Fe5Ge2 (C2/m) by PBEsol+DMFT at 600 K with a fixed double counting → magnetic ions' share of the states at the poorer edge of the gap by DMFT, taken as 0 if there is no gap or a wide band sets it 0.00 %
CaAs2O6 (P-31m), (10-11) surface by r²SCAN → ionization potential 7.4 eV
Heusler MgNi2In by GGA-PBEsol → density 7.52 g/cm³, energy above competing phases 14 meV/atom, states at Fermi level 0.57 per eV per atom
(100) rocksalt LaN surface by r²SCAN → surface energy 0.6 J/m²
PbSn3Te4 (Pm-3m) by r2SCAN+rVV10 → shear modulus 29.1 GPa, Young's modulus 72 GPa
MgB9N (R-3m) by r²SCAN → volume 8 Å³ per atom [measured: volume = 7.96 Å³/atom (293 K, diffraction)]
(100) Ag2PdP2O7 surface (C2/c) by r2SCAN+rVV10 → surface energy 0.7 J/m²
Zn5TeSe4 (P3m1) by r2SCAN+rVV10 → volume 24 Å³ per atom
MgCdSeS (P3m1) by HSEsol → theoretical least direct gap 2.35 eV, theoretical band gap with spin-orbit coupling 2.22 eV, density 4.09 g/cm³, energy above competing phases 64 meV/atom
InSbO4·H2O (P-1) by HSE → theoretical least direct gap 3.32 eV
Ti3InC2 (P63/mmc) by r²SCAN → shear modulus 122 GPa, Young's modulus 292 GPa
Sr3As4 (Fdd2) by diffusion Monte Carlo on cohesion (with LDA's fixed nodes, against r2SCAN) → correction by diffusion Monte Carlo to the cohesive energy -0.11 eV per atom